Computed values

Compound	Symmetry	System	Functional	Remark	Calculated band gap [eV]	measured
NaAg3HfS4	No. 46	-	LDA	-	1.16	-
germanium oxide (GeO2)	No. 12	-0.5% uniaxial strain parallel to [001]	DD-RSH-CAM+SOC	-	9.45	unstrained GeO2 (rutile, P42/mnm): band gap = 4.68 eV (10 K, optical absorption)
Co2ZnSn4	No. 166	-	HSE	-	0.00	-
K3Na2AuO2Te	P-4m2	+2% biaxial strain in the (001) plane	RS-DDH+SOC	-	3.48	-
Cs6OSe2	No. 164	under an applied pressure of 1 GPa	HSE	-	2.94	-
TiMo2TaSe8	No. 187	-	HSE	-	0.00	-
CdY	Pm-3m	on the lattice of ZnY	r²SCAN	-	0.00	-
Pb4HgS5	No. 166	-	GGA-PBEsol	-	0.42	-
NaAu3HfTe4	No. 215	ε_biax = +3.6% in the (001) plane, all other strains zero	GGA-PBEsol	-	0.31	-
La4N2O3	No. 12	+0.8% equibiaxial strain in (001)	HSE	-	2.73	-
CaInVF6	No. 149	-	optPBE-vdW	doubtful: the run may have ended in a false, metastable or unconverged electronic or spin state	0.00	-
413 MAX phase Ti4AlN3	-	+3% equibiaxial strain in (10-10)	LDA+U	-	0.00	unstrained Ti4AlN3 (P63/mmc): band gap = 0 eV (a metal, no gap)
akimotoite (magnesium metasilicate)	No. 148	-4.5% [1-100] uniaxial strain, lateral dimensions fixed	HSE	-	8.68	unstrained MgSiO3 (enstatite, Pbca): band gap = 8.8 eV (300 K, normal-incidence specular reflectance)
Ti4CoCu8Al3	P4/mmm	+1.6% biaxial strain in the (001) plane, other dimensions held	HISS	-	0.00	-
scandium(III) selenide (Sc2Se3)	No. 70	-	LDA	-	0.55	band gap = 2.13 eV
Ga3B5N5As3	No. 156	constrained to the Al3B5N5As3 lattice	OFR2	-	0.00	-
Fe4Ir2GaGe	P-4m2	-	vdW-DF-cx	-	0.00	-
Ga2TaNbO8	Cmmm	at 6 GPa	r²SCAN	-	2.21	-
post-perovskite magnesium metagermanate	-	-0.5% equibiaxial strain in (001)	TASK	-	4.80	unstrained MgGeO3 (Pbca): optical gap = 5.68 eV (polycrystal, 295 K, diffuse reflectance)
h-boron nitride	No. 194	-3.6% uniaxial strain parallel to [1-100]	GW (G₀W₀@PBE)	-	5.19	unstrained BN (hexagonal, P63/mmc): band gap = 6.4 eV (approximate)
Pb2ZrO2Se2	No. 139	-	r²SCAN	-	1.48	-
ZrRuMnAl	F-43m	-	TM	-	0.00	-
La8P4Se2S	No. 12	-2.4% [010] uniaxial strain, lateral dimensions fixed	HSE12+SOC	-	0.00	-
FeCoNi3	No. 44	-	GGA-PBEsol	-	0.00	-